With optPBE-vdW, we obtain for monoclinic GaAlCr₂S₆ (#8) a maximum local spin moment of 2.895 μB and a CrAlS₃–CrGaS₃ mixing energy (Cmc21 endmembers as reference) of 0.122 meV atom⁻¹.
With HSE06+D3(BJ), we obtain for orthorhombic VScO₂Br₂ (#25) a maximum local spin moment of 1.871 μB.
Calculations on triclinic VNbNiO₆ (#1) with DD-RSH-CAM yield a maximum local spin moment of 1.825 μB.
With HISS, we obtain for monoclinic VF₂Cl₂ (#13) (at 6 GPa) a maximum local spin moment of 0.884 μB.
Calculations on trigonal MoSeTe (#164) (on the lattice of ZrSeTe) with LDA+SOC yield a maximum local spin moment of 0.000 μB.
Calculations on Ba2MnTeO6 (Fm-3m) (+1.5% biaxial strain in the (001) plane, other dimensions held) with HSE06 (remark: not the ground state) yield a maximum local spin moment of 4.444 μB and a ⟨σ_∥⟩ (tension positive) of 3.819 GPa. Experiment gives unstrained Ba2MnTeO6 (Fm-3m) an ordered moment of 4.34 μB (for Mn, 2.1 K, neutron powder diffraction).
Calculations on RuAg4 (R-3m) (on the lattice of RuPt4) with HSE06 (remark: doubtful) yield a maximum local spin moment of 1.393 μB.
Calculations on hexagonal CuGdO₂ (#194) (-3% biaxial strain in the (0001) plane) with LDA+U yield a maximum local spin moment of 6.852 μB.
Calculations on M'-TaGdO₄ with TASK yield a maximum local spin moment of 6.748 μB.
With r2SCANh, we obtain for rhombohedral RuNaF₆ (#148) (-0.5% biaxial strain in the (0001) plane) a maximum local spin moment of 2.248 μB.
With PBEsol, we obtain for rhombohedral ZrMnO₃ (#148) a maximum local spin moment of 4.175 μB.
With r2SCAN, we obtain for stannite InMn₂CuSe₄ a maximum local spin moment of 4.354 μB.